orthorhombic Si4C3Ge in Amm2, +1% [001] uniaxial strain; r²SCAN+D3(BJ); N(E) within ~0.2 eV of EF: 0.094 states/eV per atom
tetrataenite (NiFe), at 6 GPa; DFT (PBE); magnetic moment per atom: 1.6 μB per atom; vs experiment: Fe0.5Ni0.5 (alloy, Fm-3m) at ambient pressure: saturation moment per atom = 1.65 μB (magnetisation)
hexagonal Si3Ge3N8 in P-6; DFT (PBEsol); CBM effective mass: 0.36 m_0
WMoS4, two-dimensional crystal, +3.2% uniaxial strain along the shortest lattice vector; HSE06@PBE; calculated band-gap energy: 2.2 eV
Ti3Nb2N5 in R-3m, at 6 GPa; DFT (PBE); N(E) within ~0.2 eV of EF: 0.423 states/eV per atom
Zr3HfO8 in Pmm2, +2% uniaxial strain along [001]; DFT (PBEsol); CBM effective mass: 0.83 m_0
cubic TiS2 in Fd-3m; DFT (PBE); lowest q = 0 optical phonon frequency ν_opt (minus sign if imaginary): -67.53 cm^-1
MnSi in Pm-3m; MACE-MPA-0 (machine-learned potential) (remark: without LO-TO splitting); highest phonon wavenumber at q = 0 (without LO–TO splitting): 217 cm^-1; vs experiment: MnSi (P213): highest zone-centre phonon = 452 cm⁻¹ (single crystal, 17 K, Raman scattering)
body-centered cubic niobium; r2SCAN meta-GGA; volume per atom: 18 Å³ per atom; vs experiment: volume = 18.56 Å³/atom (diffraction)
Sr2CoWO6 in Fm-3m; DFT-LDA; N(E) within ~0.2 eV of EF: 0.420 states/eV per atom; spin polarization P close to the Fermi level: -97.94 %; maximum atom-resolved spin moment: 2.522 μ_B; vs experiment: Sr2CoWO6 (P21/c): ordered moment = 2.35 μB (powder, for Co, 4 K, neutron diffraction)
monoclinic TiMo7 in C2/m; r2SCAN meta-GGA; distance from molybdenum to the closest atom in its first coordination shell: 2.706 angstrom; longest Mo bond length in the first coordination shell: 2.753 angstrom
hexagonal W3HfS8 in P-6m2, -3% (0001) biaxial strain; GFN1-xTB (tight binding); calculated min. direct gap: 0.505 eV
rhombohedral PbZnGeS4 in R3m; DFT-LDA; heat of formation: -0.4 eV per atom
trigonal Ga3AlP4 in P3m1, uniaxial ε_[0001] = +2%, ε⊥ = 0; DFT-LDA; orientationally averaged effective hole mass (harmonic average): 0.266 m_0; strain energy Es: 4.660 meV per atom; uniaxial stress σ (positive in tension): 3.672 GPa
hcp aluminum; DFT (PBE); N(E) within ~0.2 eV of EF: 0.405 states/eV per atom; average band velocity magnitude at EF: 14.94 10⁵ m/s
orthorhombic AlGa2P2As in Imm2; PET-MAD-S 1.6 (machine-learned potential); bulk modulus K: 73 GPa